CdI2-type cobalt dibromide, on the r2SCAN+U+rVV10 structure
functional: CAM-B3LYP
theoretical minimum direct energy gap: 6.45 eV
observed: CoBr2 (P-3m1): band gap = 3.0 eV (film, 1 layer, scanning tunnelling spectroscopy)

CsGdHgSe3 (Cmcm), on the r2SCAN+rVV10 structure
functional: LAK
theoretical minimum direct energy gap: 2.10 eV
observed: band gap = 2.53 eV (orthorhombic, single crystal, (001) face)

KI (Fm-3m), on the r2SCAN+rVV10 structure
functional: HSE06 with spin-orbit coupling
theoretical minimum direct energy gap: 4.69 eV
observed: band gap = 6.3 eV

marcasite-type ruthenium diantimonide (Pnnm), on the r2SCAN structure
functional: LC-ωPBE
theoretical minimum direct energy gap: 5.00 eV
observed: smallest direct gap = 0.79 eV (orthorhombic marcasite-type, single crystal, along c, infrared reflectivity)

Cs2In2(Te4O10)(TeO3)2 (P-1)
functional: HSEsol
theoretical minimum direct energy gap: 4.43 eV

zinc-blende cuprous iodide, on the r2SCAN+rVV10 structure
functional: HISS
theoretical minimum direct energy gap: 3.23 eV
observed: band gap = 2.95 eV (sphalerite, 298 K, direct)

MgCr2O4 (Fd-3m)
functional: HSE06+D3
theoretical minimum direct energy gap: 4.79 eV
observed: MgCr2O4 (Fd-3m): optical gap = 1.95 eV (nanostructure, diffuse reflectance)

Cu3SbSe3 (Pnma), on the r2SCAN structure
functional: B3LYP
theoretical minimum direct energy gap: 1.90 eV

KIn(TeO3)2 (Pnma), on the r2SCAN structure
functional: CAM-B3LYP
theoretical minimum direct energy gap: 7.10 eV

NiTa2O6 (P42/mnm), on the r2SCAN+U structure
functional: PBE0
theoretical minimum direct energy gap: 5.27 eV

zinc-blende ZnSe (F-43m), on the r2SCAN structure
functional: QSGW with the vertex
theoretical minimum direct energy gap: 3.00 eV
observed: band gap = 2.82 eV

half-Heusler lithium zinc phosphide
functional: vdW-DF2
theoretical minimum direct energy gap: 0.97 eV

Pd3P2S8 (palladium thiophosphate) (P-3m1), on the r2SCAN+rVV10 structure
functional: evGW0
theoretical minimum direct energy gap: 2.93 eV

Cs2Hg3S4 (Ibam)
functional: r2SCAN-L
theoretical minimum direct energy gap: 2.00 eV
observed: band gap = 2.8 eV

HoFeO3 (Pnma)
functional: PBE0
remark: 4f levels left out
theoretical minimum direct energy gap: 4.41 eV
observed: optical gap = 2.07 eV (taking the gap as direct, at room temperature, from a Tauc plot of absorbance, on a polycrystal)

La4FeSb2S10 (Pbcm), on the r2SCAN structure
functional: DFT-HSE06
theoretical minimum direct energy gap: 2.02 eV